DFT results

Compound & Space group & System & Method & Calculated band gap [eV] & measured \\
\hline
Sn₃Zn₃Se₅Te & P3m1, #156 & - & M06-SX & 0.00 & - \\
cyclododecasulfur (S) & - & +3% biaxial strain in the (001) plane, other dimensions held & HSE06+D3(BJ) & 3.34 & unstrained S (Fddd): band gap = 2.5 eV \\
CO₂ & Pa3̄, #205 & - & HSE06+D3 & 8.57 & - \\
Ag₆GeSO₈ & I4₁/amd, #141 & +1% biaxial strain in the (001) plane, other dimensions held & PBEsol+D3 & 0.00 & - \\
UPb₃ & P4/mmm, #123 & - & HSE06 & 0.00 & UPb3 (Pm-3m): band gap = 0 eV (a metal, no gap) \\
Sc₄RuCo & P4/mmm, #123 & - & BLYP & 0.00 & - \\
Mn2RuZnC & P4/mmm & on the lattice of Mn2CoZnC & SCAN & 0.00 & - \\
tausonite (SrTiO₃) & - & +1.2% biaxial strain in the (111) plane & DD-r2SCANH & 3.66 & unstrained SrTiO3 (cubic perovskite, Pm-3m): band gap = 3.25 eV \\
InAl₂B₂As₅ & C2, #5 & Cm order with 53% unlike pairs & MS-PBEl & 0.56 & - \\
Hf₃Pd₂Al₃ & P6̄2m, #189 & -3% uniaxial strain along [1-100] & HSE12s & 0.00 & - \\
Sc₃VRu₄ & R3̄m, #166 & +1.5% biaxial strain in the (0001) plane, other dimensions held & OFR2 & 0.00 & - \\
FePd₂Au & P4/mmm, #123 & spins up-up-down & PBEsol & 0.00 & - \\